Calculated properties

PBE+D3(BJ) run on hexagonal Sn3NbSe8 (P-6m2) finished: calculated band gap = 0.00 eV
DFT-HSE06 run on trigonal ZrPCl (P3m1), +2.4% biaxial strain in the (0001) plane finished: calculated band gap = 2.49 eV
WC run on tetragonal SnRuSr2O6 (P4/mmm), at 5 GPa finished: calculated band gap = 0.00 eV
DFT (LDA) run on hexagonal MgRbBO3 (P63/mmc) finished: calculated band gap = 4.26 eV
DFT (LDA) run on hexagonal MoTiTe4 (P-6m2), +3% shear strain between [11-20] and [0001] finished: calculated band gap = 0.00 eV
DFT (LDA) run on epsilon-InSe (remark: doubtful: the gap is so narrow that the bands may be crossed or inverted) finished: calculated band gap = 0.07 eV [experiment: band gap 1.31 eV (4 K, near-band-edge photoluminescence peak)]
DFT-r2SCAN run on tetragonal W2GeSi3 (I41md), +2% uniaxial strain along [001], other dimensions held finished: calculated band gap = 0.00 eV
HSE06@PBE run on HfMoO5 (Pmn21) finished: calculated band gap = 2.44 eV